GGA-PBEsol predicts that Nb6AlP in Pm-3, #200 has a calculated band gap of 0.0 eV. EAM (force field) predicts that Fe2CoPt3Ni2 in Pmmm, #47 (remark: without LO-TO splitting) has an ω_max(Γ) of 265 cm^-1. HSE gives a 2D slab of GaTeCl an electron affinity χ of 3.9 eV. HSE06@PBE predicts that Mg2Zn3O5 in Imm2 (-2.25% biaxial strain in the (001) plane) has a calculated minimum direct band gap of 3.380 eV. In the lab, Zn0.6Mg0.4O (alloy, wurtzite, P63mc) shows an optical gap of 4.35 eV (film, 298 K, direct-gap plot, excitonic edge, barrier layer, optical transmittance). GGA-PBEsol gives Cd4SSeTe2 in Pm, #6 (remark: doubtful: the gap is so narrow that the bands may be crossed or inverted) a calculated minimum direct band gap of 0.076 eV. LDA predicts that La2GaInO6 in P4/mmm, #123 has a me* of 0.63 m_e. GGA-PBEsol gives kyanite (Al2SiO5) (1.5 GPa) a V/N of 9 Å³ per atom. Experiment gives Al2SiO5 (P-1) at ambient pressure a volume of 9.13 Å³/atom (diffraction). MACE-MPA-0+D3(BJ) (machine-learned potential) gives MgZn2O3 in Cm, #8 (Cm-ordered, unlike-pair fraction 50%) a V/N of 12 Å³ per atom. PW91 predicts that a 2D slab of MoWSe4 has an electron affinity χ of 3.8 eV. GGA-PBE gives LaY2LuO6 in Cm, #8 (remark: doubtful) a directional harmonic mean hole mass ⟨1/mh*⟩⁻¹ of 3.304 m_e. GGA-PBE predicts that In5Al3N8 in P3m1 (+1.6% biaxial strain in the (0001) plane) has a directional harmonic mean hole mass ⟨1/mh*⟩⁻¹ of 0.280 m_e, a strain energy of 5.593 meV per atom and an average in-plane normal stress (+ tensile, − compressive) of 4.179 GPa. vdW-DF-cx predicts that delta′-NbN (20 GPa) has a near-Fermi-level density of states (DOS, window half-width ≈ 0.2 eV) of 0.187 states/eV per atom and a Fermi-surface average of vF of 4.981 10⁵ m/s. r²SCAN gives SnSi5C6 in C2, #5 (+2.4% (100) biaxial strain) an a of 9.939 angstrom, a b-axis length of 4.575 angstrom, a unit cell dimension c of 6.470 angstrom, a volumetric mass density of 3.950 g/cm^3, an avg. NN distance rNN of 1.920 angstrom and a smallest first-neighbour distance of carbon of 1.892 angstrom. r²SCAN gives Co2Ni3Si10 in Immm, #71 (under uniaxial strain of +3% in the [100] direction) a strain energy of 7.992 meV per atom and a stress along the uniaxial loading direction (positive for tension) of 6.868 GPa. GGA-PBEsol predicts that Sn2GeSiO8 in P2/m, #10 (-3% (001) biaxial strain) has a lowest optical phonon frequency at Γ (imaginary shown as negative) of 126.3 cm^-1, a mean high-frequency relative permittivity of 4.223 and a static refractive index n(0) averaged over directions of 2.055. rigid-ion Morse (force field) predicts that hexagonal Gd2O3 in P-3m1 (-1% biaxial strain in the (0001) plane) has a strain energy of 1.803 meV per atom and an average in-plane normal stress (+ tensile, − compressive) of -1.977 GPa.